Simulation summary

| crystal | space group | case | functional | remark | result | expt. |
|---|---|---|---|---|---|---|
| Zr₃Nb₃C₄ | #156 | at a pressure of 5 GPa | DFT-LDA | - | average DOS within approximately ±0.2 eV of the Fermi level 0.518 states/eV per atom | - |
| 21R-silicon carbide | - | +1.5% biaxial strain parallel to (112̄0) | DFT-LDA | doubtful | strain energy 7.865 meV per atom | - |
| CuInSn | I4mm | - | DFT (PBE) | - | average DOS within approximately ±0.2 eV of the Fermi level 0.443 states/eV per atom | - |
| NaAgH₂O₂ | #6 | - | revPBE | - | average DOS within approximately ±0.2 eV of the Fermi level 0.036 states/eV per atom | - |
| GeSi₂O₆ | #5 | uniaxial strain ε = +0.5% along [010] | DFT (PBE) | - | cell volume per atom 13.7 Å³/atom | - |
| LaCr2P2 | Pmmn | - | DFT (PBE) | - | unit-cell edge length a 4.263 Å; b lattice parameter 4.346 Å; unit-cell edge length c 9.583 Å | - |
| aluminium chloride | - | isolated sheet | DFT-LDA | - | calculated min. direct gap 5.473 eV | - |
| ZrTiO4 | Cmmm | -1.6% biaxial strain in the (100) plane | r2SCAN meta-GGA | - | calculated energy gap 2.59 eV | unstrained ZrTiO4 (alloy, Pbcn): band gap = 3.65 eV (diffuse reflectance at room temperature) |